Comparing methods with experiment: volume

C10H2F4O2S (P-1)
- calculated, r²SCAN+rVV10: 11.3 Å³/atom
- calculated, rVV10: 11.54 Å³/atom
- calculated, HSE06+D3: 12.1 Å³/atom
- expt.: 11.88 Å³/atom (120 K, diffraction)

NbSbF10 (P-1)
- calculated, r²SCAN+rVV10: 14.18 Å³/atom
- expt.: 15.69 Å³/atom (diffraction)

Th2CoB10 (Pbam)
- calculated, DFT (r2SCAN): 10.1 Å³/atom
- expt.: 10.16 Å³/atom (diffraction)

BaAlSi4O3N5 (Cmc21)
- calculated, DFT (r2SCAN): 12.92 Å³/atom
- expt.: 13.17 Å³/atom (298 K, diffraction)

C6H15Cl3N3P3 (P-1)
- calculated, r²SCAN+rVV10: 11.14 Å³/atom
- expt.: 11.81 Å³/atom (180 K, diffraction)

RbLaF4 (Pnma)
- calculated, hybrid DFT (HSE06): 17.02 Å³/atom
- calculated, DFT (r2SCAN): 16.77 Å³/atom
- expt.: 16.84 Å³/atom (295 K, diffraction)

C6H18F4O2P2Si (P21/c)
- calculated, r²SCAN+rVV10: 8.77 Å³/atom
- expt.: 9.30 Å³/atom (120 K, diffraction)

Sc3OsC4 (C2/m)
- calculated, DFT (r2SCAN): 11.55 Å³/atom
- expt.: 11.52 Å³/atom (293 K, diffraction)